{"formula": "AuGa2", "sg": "Fm-3m", "case": "-1.2% [001] uniaxial strain", "xc": "DFT (PBEsol)", "density [g/cm³]": 9.927, "average distance from each atom to its closest neighbor [angstrom]": 2.634, "min. Ga–1NN distance [angstrom]": 2.634, "distance from gallium to the furthest atom in its first coordination sphere [angstrom]": 2.634, "mean strain normal to the load axis [%]": 0.544}
{"formula": "layered lithium cobalt oxide", "xc": "HSE06 hybrid DFT", "calculated band gap Eg [eV]": 4.20}
{"formula": "SrMg2Sb2", "sg": "P-3m1", "xc": "PET-OMAD-S (machine-learned potential)", "shear modulus (VRH average) [GPa]": 25.41, "E_VRH [GPa]": 62.44, "stiffness matrix element C11 [GPa]": 74.70, "stiffness matrix element C12 [GPa]": 25.29, "stiffness matrix element C13 [GPa]": 21.62, "stiffness matrix element C33 [GPa]": 61.13}
{"formula": "zinc blende ZnS", "case": "+2% isotropic strain within the (001) plane", "xc": "DFT (PBEsol)", "density [g/cm³]": 4.145, "average distance from each atom to its closest neighbor [angstrom]": 2.333, "min. Zn–1NN distance [angstrom]": 2.333, "distance from zinc to the furthest atom in its first coordination sphere [angstrom]": 2.333, "lattice strain Δd/d0 of the (001) planes [%]": -2.471, "measured": "unstrained ZnS (β, F-43m): density = 4.09 g/cm³ (300 K)"}
{"formula": "scheelite-type calcium molybdate", "sg": "I41/a", "xc": "DFT (PBEsol)", "volume per atom [Å³ per atom]": 12.8, "measured": "volume = 12.98 Å³/atom (diffraction)"}
{"formula": "B2 CoAl", "sg": "Pm-3m", "xc": "LAK", "volume per atom [Å³ per atom]": 11.5}
{"formula": "anti-NiAs-type niobium nitride", "case": "+2% isotropic strain within the (0001) plane", "xc": "PET-MAD-S 1.6 (machine-learned potential)", "total energy per atom referenced to zero strain [meV atom⁻¹]": 16.48, "mean biaxial stress (tension positive) [GPa]": 11.98}
{"formula": "lanthanum nickel borocarbide", "sg": "I4/mmm", "xc": "DFT (PBE)", "near-Fermi-level density of states (DOS, window half-width ≈ 0.2 eV) [states/eV per atom]": 0.389}